Calculated properties

1. indium phosphide, (110)-cut slab, about 8 Å thick: DFT-LDA electron affinity χ 4.31 eV
2. IrCo2Ni2Al5 [R3m, rhombohedral]: SevenNet-l3i5 (machine-learned potential) incompressibility 179 GPa
3. Al7P6As [Cm, monoclinic], neutral Al vacancy (site 3 of 7), 42-atom cell, from the pure elements: MACE-MPA-0 (machine-learned potential) E_f 3.57 eV
4. HfZr4N5 [C2/m], neutral Zr vacancy (site 2 of 2), 30-atom cell: rev-vdW-DF2 mean density of states in a window of roughly ±0.4 eV centred on E_F 0.271 states/eV per atom
5. zircon-type yttrium orthovanadate: HSE06 hybrid DFT calculated min. direct gap 4.503 eV; vs observed: band gap 3.8 eV
6. LaGaSb2 [C2221], (110) surface, 4.3 Å film: r2SCAN meta-GGA (remark: doubtful) mean density of states in a window of roughly ±0.2 eV centred on E_F 0.559 states/eV per atom
7. GeSi5 [C2/m, monoclinic]: rSCAN calculated largest energy gap near the Fermi level 0.529 eV, calculated highest occupied to lowest unoccupied eigenvalue gap 0.529 eV
8. Ba2Ca2TiRuO8 [Amm2, orthorhombic]: SevenNet-l3i5 (machine-learned potential) maximum phonon frequency at Γ (simulation cell) 735.5 cm-1
9. γ-MoC [P-6m2], (11-20) surface, 10.1 Å film: DFT (PBEsol) workfunction 4.31 eV; vs observed: MoC (phase not stated): work function 3.8 eV
10. cubic mercury telluride (110) surface [F-43m, cubic], 4.7 Å film: HSE06 hybrid DFT calculated min. direct gap 1.920 eV; vs observed: bulk HgTe (F-43m): band gap 0 eV (a semimetal, at an unstated temperature)
11. NaNCO [Cm]: DFT (PBE) one-third of the trace of the high-frequency dielectric tensor 2.143, directionally averaged long-wavelength refractive index 1.464
12. MoGeSi [Cmcm, orthorhombic], W at the Mo position, 12.5% W: optB88-vdW mean density of states in a window of roughly ±0.4 eV centred on E_F 0.196 states/eV per atom
13. wurtzite ZnS [P63mc], (10-10) surface, 9.8 Å film: WC specific surface energy 0.55 J/m2
14. KScO2 (11-20) surface [R-3m, rhombohedral], 6.4 Å film: HSE06 hybrid DFT calculated min. direct gap 3.891 eV
15. Cd2H3F [Pn-3m]: DFT (PBE) (remark: doubtful: it includes the strain energy of another functional's geometry) formation energy -0.12 eV/atom
16. cubic zinc selenide: PET-OMAD-S (machine-learned potential) V/N 22.4 Å^3/atom; vs observed: volume 22.76 Å³/atom (diffraction)